We ran r2SCAN+D3(BJ) on Ga<sub>3</sub>In<sub>3</sub>S<sub>2</sub>Se<sub>4</sub> (space group Cm) (-1% strain applied along the [100] axis) and found that its volume is 26 Å³/atom.
When Co<sub>3</sub>RuSi<sub>4</sub> (space group R3) (biaxial ε<sub>∥</sub> = +3%, (10-10) plane) is calculated with MACE-MPA-0 (machine-learned potential), the volume is 12 Å³/atom.
When ordered Sn<sub>2.5</sub>Ge<sub>1.5</sub>Pb (space group Cm) is calculated with revTPSS, the volume is 32 Å³/atom.
We ran vdW-DF-C09 on As<sub>2</sub>Ni<sub>3</sub>Pt<sub>3</sub> (space group P-4m2) and found that its volume is 14 Å³/atom.
When Bi<sub>2</sub>CuMgSr (space group P3m1) is calculated with LAK, the volume is 31 Å³/atom.
We ran PET-OMat-S (machine-learned potential) on ordered Mg<sub>0.25</sub>Zn<sub>0.75</sub>O (space group R3m) (+1% strain applied along the [1-100] axis) and found that its volume is 12 Å³/atom.
When Au<sub>2</sub>NiPdSn<sub>4</sub> (space group P-3m1) is calculated with DFT (PBE), the volume is 21 Å³/atom.
When ordered Zr<sub>0.25</sub>Ti<sub>0.75</sub>N (space group R-3m) (biaxial ε<sub>∥</sub> = +0.8%, (0001) plane) is calculated with MACE-MPA-0 (machine-learned potential), the volume is 10 Å³/atom.
We ran r2SCAN meta-GGA on C<sub>5</sub>Si<sub>4</sub>Ta (space group P3m1) (biaxial ε<sub>∥</sub> = -0.75%, (0001) plane) and found that its volume is 11 Å³/atom.
We ran GFN1-xTB (tight binding) on B<sub>4</sub>N<sub>3</sub>P (space group P-6m2) (remark: doubtful: it relaxed to a cell whose proportions differ from the given one's by over 8%) and found that its volume is 10 Å³/atom.
When Bi<sub>4</sub>CaCr<sub>2</sub>Sr (space group P4mm) is calculated with DFT-LDA (remark: not the ground state; doubtful), the volume is 26 Å³/atom.
We ran revPBE on NiCuSi4 (space group P4/mmm) (at 6 GPa) and found that its volume is 14 Å³/atom.
When In2GaAlP4 (space group No. 160) (uniaxial strain ∥ [11-20]: +1.2%) is calculated with DFT (PBE), the volume is 24 Å³/atom.
When La<sub>2</sub>Na<sub>2</sub>O<sub>10</sub>Zr<sub>3</sub> (space group I4/mmm) is calculated with SevenNet-l3i5+D3(BJ) (machine-learned potential), the volume is 15 Å³/atom.
When HfO<sub>2</sub> (space group P6<sub>2</sub>22) is calculated with DFT (PBEsol), the volume is 24 Å³/atom. In the lab, HfO2 (P21/c) shows a volume of 11.53 Å³/atom (diffraction).
When 2H delafossite AlCuO<sub>2</sub> is calculated with DFT-LDA, the volume is 10 Å³/atom. In experiments on AlCuO2 (P63/mmc), the volume is 9.99 Å³/atom (diffraction).